First-principles data

Calculations on rock-salt PbSe (Fm-3m) with r²SCAN+rVV10 yield a volume of 28.9 Å³/atom. Measurements on it find a volume of 28.45 Å³/atom (120 K, diffraction).